We ran MACE-MPA-0 (machine-learned potential) on Au2InSn (space group P-6m2, no. 187) and found that its G_Hill is 13.36 GPa, its Hill Young's modulus EH is 37.61 GPa, its elastic stiffness c11 is 79.06 GPa, its elastic stiffness c12 is 65.55 GPa, its elastic stiffness c13 is 51.92 GPa and its elastic stiffness c33 is 114.6 GPa.
When defect chalcopyrite zinc aluminum selenide is calculated with GGA-PBEsol, the G_Hill is 25.66 GPa, the Hill Young's modulus EH is 64.14 GPa, the elastic stiffness c11 is 62.67 GPa, the elastic stiffness c12 is 30.16 GPa and the elastic stiffness c13 is 33.45 GPa.
When InGaBP3 (space group Imm2, no. 44) is calculated with GGA-PBEsol, the G_Hill is 52.48 GPa, the Hill Young's modulus EH is 132.9 GPa, the Poisson's ratio (Voigt–Reuss–Hill average) is 0.266, the empirically estimated Vickers hardness is 7.925 GPa and the longitudinal sound speed in the polycrystalline material is 6.174 km s⁻¹.
We ran GGA-PBEsol on Sc2GaN3 (space group I4/mmm, no. 139) and found that its G_Hill is 145.3 GPa, its Hill Young's modulus EH is 354.6 GPa, its elastic stiffness c11 is 421.7 GPa, its elastic stiffness c12 is 69.08 GPa and its elastic stiffness c13 is 137.1 GPa.
We ran GGA-PBEsol on ZnTe (zinc telluride) (external pressure of 2 GPa) and found that its G_Hill is 24.29 GPa, its Hill Young's modulus EH is 64.29 GPa, its elastic stiffness c11 is 81.18 GPa, its elastic stiffness c12 is 50.35 GPa and its elastic stiffness c44 is 32.95 GPa. As measured, ZnTe (F-43m) at ambient pressure has a shear modulus of 23.4 GPa, a Young's modulus of 61.1 GPa and a C12 of 40.7 GPa (300 K). As measured, ZnTe (cubic, F-43m) at ambient pressure has a C11 of 71.3 GPa and a C44 of 31.2 GPa.
When NaCl-type strontium sulphide is calculated with GGA-PBEsol, the G_Hill is 34.66 GPa, the Hill Young's modulus EH is 85.47 GPa, the elastic stiffness c11 is 123.0 GPa, the elastic stiffness c12 is 18.56 GPa and the elastic stiffness c44 is 26.20 GPa.
We ran MACE-MPA-0 (machine-learned potential) on TaMo3N4 (space group P-6m2, no. 187) and found that its G_Hill is 181.2 GPa, its Hill Young's modulus EH is 471.0 GPa, its elastic stiffness c11 is 615.5 GPa, its elastic stiffness c12 is 257.4 GPa, its elastic stiffness c13 is 254.1 GPa and its elastic stiffness c33 is 780.6 GPa.
When W3Ni (space group Pm-3m, no. 221) is calculated with PET-OMAD-S (machine-learned potential), the G_Hill is 70.00 GPa, the Hill Young's modulus EH is 190.6 GPa, the elastic stiffness c11 is 261.6 GPa, the elastic stiffness c12 is 213.1 GPa, the elastic stiffness c44 is 137.3 GPa and the Poisson's ratio (Voigt–Reuss–Hill average) is 0.361.
We ran PET-MAD-S 1.6 (machine-learned potential) on HgGaO2 (space group P63/mmc, no. 194) and found that its G_Hill is 37.87 GPa, its Hill Young's modulus EH is 103.7 GPa, its elastic stiffness c11 is 240.3 GPa, its elastic stiffness c12 is 94.42 GPa, its elastic stiffness c13 is 49.42 GPa and its elastic stiffness c33 is 323.9 GPa.
We ran GGA-PBEsol on hexagonal cadmium telluride and found that its G_Hill is 13.81 GPa, its Hill Young's modulus EH is 37.32 GPa, its elastic stiffness c11 is 61.11 GPa, its elastic stiffness c12 is 35.06 GPa and its elastic stiffness c13 is 28.35 GPa. Experiment gives CdTe (F-43m) a shear modulus of 14.2 GPa. Experiment gives CdTe (zincblende, F-43m) a Young's modulus of 37 GPa.
When L12 lanthanum tristannide is calculated with GGA-PBEsol, the G_Hill is 32.80 GPa, the Hill Young's modulus EH is 83.99 GPa, the elastic stiffness c11 is 93.92 GPa, the elastic stiffness c12 is 48.59 GPa, the elastic stiffness c44 is 42.03 GPa and the Poisson's ratio (Voigt–Reuss–Hill average) is 0.280. Measurements on it find a Young's modulus of 64 GPa (nanoindentation), a C11 of 70.5 GPa (295 K, inelastic neutron scattering), a C12 of 42 GPa (295 K, inelastic neutron scattering) and a C44 of 33.5 GPa (295 K, inelastic neutron scattering).
We ran PET-MAD-S 1.6 (machine-learned potential) on Mo2SiP (space group P-6m2, no. 187) and found that its G_Hill is 161.1 GPa, its Hill Young's modulus EH is 379.9 GPa, its elastic stiffness c11 is 364.1 GPa, its elastic stiffness c12 is 96.94 GPa, its elastic stiffness c13 is 96.24 GPa and its elastic stiffness c33 is 480.4 GPa.
We ran PET-OMAD-S (machine-learned potential) on Mg4TlAg3 (space group Im-3m, no. 229) and found that its G_Hill is 21.21 GPa, its Hill Young's modulus EH is 56.81 GPa, its frequency of the highest optical mode at Γ in the computed cell is 261.0 cm⁻¹, its mixing energy relative to MgTl and MgAg in the Pm-3m structure is 35.69 meV per atom and its Poisson's ratio (Voigt–Reuss–Hill average) is 0.340.
We ran PET-OMAD-S (machine-learned potential) on IrAgCu2 (space group P3m1, no. 156) and found that its G_Hill is 63.63 GPa, its Hill Young's modulus EH is 171.1 GPa, its elastic stiffness c11 is 310.5 GPa, its elastic stiffness c12 is 167.8 GPa, its elastic stiffness c13 is 108.3 GPa and its elastic stiffness c33 is 275.3 GPa.
We ran GGA-PBEsol on CaB6 (space group Pm-3m) and found that its G_Hill is 84.16 GPa, its Hill Young's modulus EH is 213.4 GPa, its elastic stiffness c11 is 440.4 GPa, its elastic stiffness c12 is 9.61 GPa, its elastic stiffness c44 is 39.40 GPa and its Poisson's ratio (Voigt–Reuss–Hill average) is 0.268. Measurements on it find a Young's modulus of 452 GPa (CaB6 type).
When NaCl (table salt) (external pressure of 2 GPa) is calculated with GGA-PBEsol, the G_Hill is 18.39 GPa, the Hill Young's modulus EH is 47.09 GPa, the elastic stiffness c11 is 78.41 GPa, the elastic stiffness c12 is 14.43 GPa and the elastic stiffness c44 is 12.47 GPa. In the lab, NaCl (Fm-3m) at ambient pressure shows a shear modulus of 14.8 GPa (isotropic-solid value) and a C44 of 13 GPa (single crystal). In the lab, NaCl (cubic, Fm-3m) at ambient pressure shows a Young's modulus of 38 GPa (293 K, polycrystal average from single-crystal data), a C11 of 48.7 GPa (single crystal, 298 K) and a C12 of 12.4 GPa (single crystal).
When B3 zinc(II) oxide ((111) plane strained biaxially by -2%) is calculated with GGA-PBEsol, the G_Hill is 36.26 GPa, the Hill Young's modulus EH is 101.1 GPa, the strain energy is 8.064 meV per atom, the mean in-plane stress σ∥ (positive = tensile) is -4.742 GPa and the Poisson's ratio (Voigt–Reuss–Hill average) is 0.395. In experiments on unstrained ZnO (P63mc), the Young's modulus is 123.5 GPa (ceramic, pore-free). In experiments on unstrained ZnO (wurtzite, P63mc), the Poisson's ratio is 0.353 (single crystal, average computed from measured stiffnesses). In experiments on unstrained ZnO (zincite, P63mc), the shear modulus is 46.3 GPa (single crystal, 298 K, constant electric field).
We ran PET-MAD-S 1.6 (machine-learned potential) on WIrGe2 (space group Fm-3m) and found that its G_Hill is 57.79 GPa, its Hill Young's modulus EH is 159.5 GPa, its elastic stiffness c11 is 346.1 GPa, its elastic stiffness c12 is 158.8 GPa, its elastic stiffness c44 is 41.40 GPa and its Poisson's ratio (Voigt–Reuss–Hill average) is 0.380.
We ran GGA-PBEsol on sperrylite (platinum diarsenide) and found that its G_Hill is 92.05 GPa, its Hill Young's modulus EH is 231.1 GPa, its elastic stiffness c11 is 326.7 GPa, its elastic stiffness c12 is 72.46 GPa and its elastic stiffness c44 is 74.01 GPa.
We ran GGA-PBEsol on GeSiO4 (space group I-4) and found that its G_Hill is 23.15 GPa, its Hill Young's modulus EH is 53.59 GPa, its elastic stiffness c11 is 68.20 GPa, its elastic stiffness c12 is -17.59 GPa and its elastic stiffness c13 is 20.35 GPa.
When c-boron nitride is calculated with GGA-PBEsol, the G_Hill is 388.5 GPa, the Hill Young's modulus EH is 873.4 GPa, the elastic stiffness c11 is 792.7 GPa, the elastic stiffness c12 is 184.2 GPa, the elastic stiffness c44 is 457.2 GPa and the frequency of the highest optical mode at Γ in the computed cell is 1073 cm⁻¹. In the lab, it shows a shear modulus of 405 GPa (cubic (c-BN)), a Young's modulus of 890 GPa (cubic), a C11 of 820 GPa (cubic (c-BN)), a C12 of 190 GPa and a C44 of 480 GPa (cubic).
We ran SevenNet-l3i5 (machine-learned potential) on Ir3Sn2S2 (space group R-3m) and found that its G_Hill is 35.05 GPa, its Hill Young's modulus EH is 94.92 GPa, its elastic stiffness c11 is 170.9 GPa, its elastic stiffness c12 is 101.7 GPa, its elastic stiffness c13 is 71.03 GPa and its elastic stiffness c33 is 153.8 GPa.
We ran SevenNet-0 (machine-learned potential) on BeZnS2 (space group P3m1, no. 156) and found that its G_Hill is 35.85 GPa, its Hill Young's modulus EH is 92.91 GPa, its elastic stiffness c11 is 122.5 GPa, its elastic stiffness c12 is 54.05 GPa, its elastic stiffness c13 is 44.04 GPa and its elastic stiffness c33 is 154.6 GPa.
When cubic cadmium(II) sulfide (space group F-43m, no. 216) is calculated with GGA-PBEsol, the G_Hill is 17.68 GPa, the Hill Young's modulus EH is 48.42 GPa, the relative energy vs. the wurtzite polymorph is 1.49 meV per atom, the Poisson's ratio (Voigt–Reuss–Hill average) is 0.370 and the longitudinal sound speed in the polycrystalline material is 4.205 km s⁻¹. When CdS (P63mc) is measured, the Young's modulus is 45 GPa, the Poisson's ratio is 0.38 and the longitudinal speed of sound is 4.5 km/s (single crystal, 300 K, piezoelectrically active mode). When CdS (hexagonal, P63mc) is measured, the shear modulus is 15 GPa (polycrystal, 293 K).
When BaAgAs (space group P63/mmc) is calculated with PET-OMAD-S (machine-learned potential), the G_Hill is 29.32 GPa, the Hill Young's modulus EH is 73.29 GPa, the elastic stiffness c11 is 108.4 GPa, the elastic stiffness c12 is 35.61 GPa, the elastic stiffness c13 is 28.66 GPa and the elastic stiffness c33 is 58.59 GPa.
When GaBP2 (space group P3m1, no. 156) ((0001) plane strained biaxially by -1%) is calculated with GGA-PBEsol, the G_Hill is 83.86 GPa, the Hill Young's modulus EH is 203.8 GPa, the elastic stiffness c11 is 231.6 GPa, the elastic stiffness c12 is 58.69 GPa, the elastic stiffness c13 is 45.08 GPa and the elastic stiffness c33 is 321.0 GPa.
When CdSc2Se4 (space group I-4, no. 82) is calculated with PET-OMAD-S (machine-learned potential), the G_Hill is 7.77 GPa, the Hill Young's modulus EH is 20.89 GPa, the elastic stiffness c11 is 28.37 GPa, the elastic stiffness c12 is 17.93 GPa, the elastic stiffness c13 is 19.49 GPa and the elastic stiffness c33 is 30.10 GPa.
When Al (aluminum) is calculated with GGA-PBEsol (remark: doubtful), the G_Hill is 31.02 GPa, the Hill Young's modulus EH is 82.75 GPa, the Poisson's ratio (Voigt–Reuss–Hill average) is 0.334, the longitudinal sound speed in the polycrystalline material is 6.697 km s⁻¹, the transverse wave speed cT in a polycrystalline solid is 3.346 km s⁻¹ and the θD^el is 441.9 K. Experimentally, it has a shear modulus of 25.5 GPa (polycrystal, 293 K), a Young's modulus of 68.9 GPa (wire), a Poisson's ratio of 0.355 (polycrystal, rolled), a longitudinal speed of sound of 6400 m/s, or 6.4 km/s (298 K), a transverse speed of sound of 3080 m/s (mean value) and a Debye temperature of 420 K (cubic).
We ran SevenNet-l3i5 (machine-learned potential) on ScCdGe (space group P63mc, no. 186) and found that its G_Hill is 19.03 GPa, its Hill Young's modulus EH is 52.34 GPa, its elastic stiffness c11 is 102.9 GPa, its elastic stiffness c12 is 81.29 GPa, its elastic stiffness c13 is 48.32 GPa and its elastic stiffness c33 is 84.81 GPa.
We ran PBE+D3(BJ) on brucite MgH2O2 (space group P-3m1, no. 164) (external pressure of 1.5 GPa) and found that its G_Hill is 47.11 GPa, its Hill Young's modulus EH is 114.2 GPa, its elastic stiffness c11 is 174.3 GPa, its elastic stiffness c12 is 51.03 GPa and its elastic stiffness c13 is 20.61 GPa. Experimentally, MgH2O2 (P-3m1) at ambient pressure has a shear modulus of 33.4 GPa (Brillouin elastic constants). Experimentally, MgH2O2 (brucite (CdI2-type, trigonal), P-3m1) at ambient pressure has a C12 of 44.4 GPa (single crystal, 300 K, Brillouin spectroscopy). Experimentally, MgH2O2 (brucite, trigonal, P-3m1) at ambient pressure has a C11 of 156.7 GPa (single crystal, 300 K, Brillouin scattering) and a C13 of 12 GPa (single crystal, 300 K, Brillouin scattering).
We ran PET-MAD-S 1.6 (machine-learned potential) on AlMo3 (space group P4/mmm, no. 123) and found that its G_Hill is 63.32 GPa, its Hill Young's modulus EH is 171.4 GPa, its elastic stiffness c11 is 278.6 GPa, its elastic stiffness c12 is 125.4 GPa, its elastic stiffness c13 is 171.3 GPa and its elastic stiffness c33 is 260.6 GPa.
We ran PET-OMAD-S (machine-learned potential) on CsInSe2 (space group I4/mcm) and found that its G_Hill is 11.19 GPa, its Hill Young's modulus EH is 28.17 GPa, its elastic stiffness c11 is 34.70 GPa, its elastic stiffness c12 is 8.21 GPa, its elastic stiffness c13 is 6.27 GPa and its elastic stiffness c33 is 71.57 GPa.